According to rev-vdW-DF2, Hf2TiS6 (P-31m) has an elastic constant C33 of 42.59 GPa, an elastic constant C44 of 12.49 GPa and a Poisson's ratio (Hill average) of 0.213. At the r²SCAN level, AuLuSi (No. 187) (uniaxial [0001] strain of +1.5%) shows a density of states within about 0.2 eV of the Fermi level of 0.271 states/eV per atom. At the r2SCAN+SOC level, AlZn2La4 (No. 166) (remark: doubtful: it includes the strain energy of another functional's geometry) shows an energy of formation of -0.24 eV/atom. According to r²SCAN, RuW (No. 129) has a density of states within about 0.2 eV of the Fermi level of 1.075 states/eV per atom and a mean Fermi velocity of 4.150 10⁵ m/s. According to rVV10+SOC, UNaO4 (No. 166) has a density of states within about 0.2 eV of the Fermi level of 0.295 states/eV per atom. At the PET-MAD-S 1.6 (machine-learned potential) level, B19 PtMo ((001) in-plane biaxial strain of -1.5%) shows a volume of 14.8 Å³/atom. At the HSEsol level, cubic inverse perovskite Sr3SiO shows a calculated smallest direct gap of 0.209 eV. In experiments on Sr3SiO (Pnma), the band gap is 0.84 eV (powder, diffuse reflectance). At the HSE level, Al3InAs2P2 (No. 156) (uniaxial [11-20] strain of -1%) shows a calculated smallest direct gap of 2.404 eV, a hole mass (harmonic mean over directions) of 0.343 m_e, an energy relative to the unstrained cell of 0.829 meV/atom and a uniaxial stress, positive in tension of -1.165 GPa. At the SevenNet-l3i5 (machine-learned potential) level, RuNa3F7 (No. 8) shows an energy of formation of -2.34 eV/atom. At the r2SCAN+D3(BJ) level, C16H10HgN4O2 (P-1) (at 3 GPa) shows a lattice constant a of 4.476 Å, a lattice constant b of 6.841 Å, a lattice constant c of 10.62 Å, a density of 2.744 g/cm³, a mean distance to the nearest neighbour of 1.194 Å and a shortest distance from C to its first shell of neighbours of 1.080 Å. In experiments on C16H10HgN4O2 (P-1), a = 4.555, b = 7.537, c = 10.635 Å (single crystal, 85 K, single-crystal X-ray diffraction, on the paper's own axes). At the PBEsol+D3(BJ) level, wurtzite CuH shows a volume of 7.4 Å³/atom. In the lab, it shows a volume of 8.36 Å³/atom (diffraction). According to MACE-MPA-0 (machine-learned potential), GaCu2Ca (No. 166) (in the CaCu2Al lattice) has an elastic constant C44 of 14.04 GPa, a Poisson's ratio (Hill average) of 0.264, a longitudinal speed of sound in a polycrystal of 4.068 km/s, a transverse speed of sound in a polycrystal of 2.304 km/s and an elastic Debye temperature of 282.8 K.